{"formula": "Ru3Ir", "sg": "Imm2", "case": "+1.6% biaxial strain in the (100) plane", "xc": "CHGNet 0.3.0 (machine-learned potential)", "energy relative to the unstrained cell [meV/atom]": 6.771, "mean in-plane stress, positive in tension [GPa]": 4.655}
{"formula": "PbCdSe2", "sg": "Pmn21", "xc": "rev-vdW-DF2", "lattice constant a [Å]": 4.163, "lattice constant b [Å]": 4.359, "lattice constant c [Å]": 12.10, "density [g/cm³]": 7.225, "mean distance to the nearest neighbour [Å]": 2.748}
{"formula": "Ga4As3N", "sg": "P-43m", "xc": "SevenNet-l3i5 (machine-learned potential)", "volume [Å³/atom]": 19.9}
{"formula": "rhombohedral Mn2PI", "sg": "R-3m", "xc": "PBE", "lattice constant a [Å]": 3.835, "lattice constant c [Å]": 19.06, "density [g/cm³]": 5.496, "mean distance to the nearest neighbour [Å]": 2.596}
{"formula": "Sn2CSiO8", "sg": "Cmmm", "xc": "PBE", "remark": "doubtful: the gap is so narrow that the bands may be inverted", "hole mass (harmonic mean over directions) [m_e]": 1.627}
{"formula": "monoclinic HfTi3Si3Ge", "sg": "Pm", "xc": "PBE", "lattice constant a [Å]": 5.105, "lattice constant b [Å]": 3.709, "lattice constant c [Å]": 6.691, "density [g/cm³]": 6.277, "mean distance to the nearest neighbour [Å]": 2.538, "β of the conventional cell [°]": 90.50}
{"formula": "Cr5Te8", "sg": "P-3m1", "expt.": "CrTe1.6 (alloy, C2/m): saturation moment per atom = 0.9231 μB (saturation magnetization)", "xc": "PBE", "net magnetic moment [μB/atom]": 1.10}
{"formula": "NbTiSiGe", "sg": "Pmmm", "xc": "PBEsol", "density of states within about 0.2 eV of the Fermi level [states/eV per atom]": 0.499}
{"formula": "CdSiNSb", "sg": "P3m1", "case": "+1.5% uniaxial strain along [1-100]", "xc": "PW91", "volume [Å³/atom]": 22.0}
{"formula": "rhombohedral Ga3AlO6", "sg": "R3", "case": "+2.4% axial strain in the [1-100] direction", "expt.": "Al0.5Ga1.5O3 (alloy, monoclinic beta, C2/m): band gap = 5.15 eV (film, XPS energy loss onset)", "xc": "TPSS", "calculated smallest direct gap [eV]": 3.481}
{"formula": "cubic TlHg3", "sg": "Pm-3m", "expt.": "volume = 24.72 Å³/atom (diffraction)", "xc": "PBEsol", "volume [Å³/atom]": 25.4}
{"formula": "orthorhombic Mn3Fe2RuAs3", "sg": "Amm2", "case": "-0.8% axial strain in the [100] direction", "xc": "PBE", "net magnetic moment [μB/atom]": 1.42}
{"formula": "Hf3Ti2MoN6", "sg": "Pm", "case": "-2.4% biaxial strain in the (010) plane", "xc": "PBEsol", "density of states within about 0.4 eV of the Fermi level [states/eV per atom]": 0.387, "energy relative to the unstrained cell [meV/atom]": 22.13, "mean in-plane stress, positive in tension [GPa]": -14.54}
{"formula": "CdSnSeTe", "sg": "Ima2", "xc": "r2SCAN", "hole mass (harmonic mean over directions) [m_e]": 0.258}
{"formula": "Sr4Co2In2O9", "sg": "Fmmm", "xc": "r2SCAN", "net magnetic moment [μB/atom]": 0.00}
{"formula": "MgNi4S6", "sg": "R-3", "xc": "PET-OMat-S (machine-learned potential)", "volume [Å³/atom]": 14.8}